1. yttrium bismuth oxide YBiO3 (P3m1), (1,1) superlattice: evGW@r2SCAN calculated bandgap 4.07 eV [lab value: YBiO3 (defective fluorite-type cubic, Fm-3m): smallest direct gap = 3.6 eV (film, spectroscopic ellipsometry and optical transmission)]
2. RbScSeS (Pm), (1,1) superlattice: DFT (PBEsol) calculated bandgap 1.42 eV
3. AgLaPdPtAl2 (P2/m), (1,1) superlattice: HSE06 hybrid DFT calculated bandgap 0.00 eV
4. Mn2Fe4SnSi (P4/mmm), 1 + 1 superlattice: PBEsol+DMFT calculated bandgap 0.00 eV
5. intermetallic Ti6NiPt (Pm-3), (1,1) superlattice: v2-sregTM calculated bandgap 0.00 eV
6. intermetallic Fe3Pt4Ni (I4/mmm): HSE12 calculated bandgap 0.00 eV
7. magnesium manganese selenide MgMnSe2 (P4/nmm), (2,2) superlattice: HISS (remark: not the ground state) calculated bandgap 1.83 eV
8. intermetallic TiCo2Rh (P4/mmm): DFT-LDA calculated bandgap 0.00 eV
9. AlAg (P-6m2), 1 + 1 superlattice: rSCAN calculated bandgap 0.00 eV
10. Ni4AlGaSi2Ge4 (P1), (1,1) superlattice: HSE06 hybrid DFT calculated bandgap 0.00 eV
11. zirconium carbide Zr4C (Pm-3m): HSE06 hybrid DFT calculated bandgap 0.00 eV
12. intermetallic Ir4Co3Ni3 (P4/mmm), (1,1) superlattice: MGGAC calculated bandgap 0.00 eV
13. intermetallic NbCu2Al (P4/mmm): r2SCAN meta-GGA calculated bandgap 0.00 eV
14. intermetallic Ni2ZrTi (C2/m), (2,2) superlattice: DFT (PBEsol) calculated bandgap 0.00 eV
15. Ba2OTe (P4/nmm): DSH calculated bandgap 3.20 eV [lab value: band gap = 2.93 eV (single crystal, optical absorption edge)]
16. tetragonal LaVO4: r2SCAN meta-GGA calculated bandgap 3.41 eV [lab value: LaVO4 (monoclinic monazite, P21/c): band gap = 3.5 eV (powder)]
17. Ru4SiGe (Pmc21), 1 + 1 superlattice: DFT-LDA calculated bandgap 0.00 eV
18. Ba2Ca2SeSTe2 (P-1), (2,2) superlattice: DFT-LDA calculated bandgap 1.57 eV
19. SrCaAu2Zn2 (P21/c), 2 + 2 superlattice: HSE06 hybrid DFT calculated bandgap 0.00 eV
20. strontium magnesium nickel silicide SrMgNi2Si2 (P-3m1): HLE17 calculated bandgap 0.00 eV
21. In2BrCl (Pmmn), 2 + 2 superlattice: HSE06 hybrid DFT calculated bandgap 1.60 eV
22. hafnium vanadium sulfide HfVS4 (P-3m1): rVV10 calculated bandgap 0.00 eV
23. Mg2Cd2SSe3 (Cm): revM11 calculated bandgap 6.88 eV
24. intermetallic Y3ZrIr2Rh2 (P4mm), (2,2) superlattice: optB88-vdW calculated bandgap 0.00 eV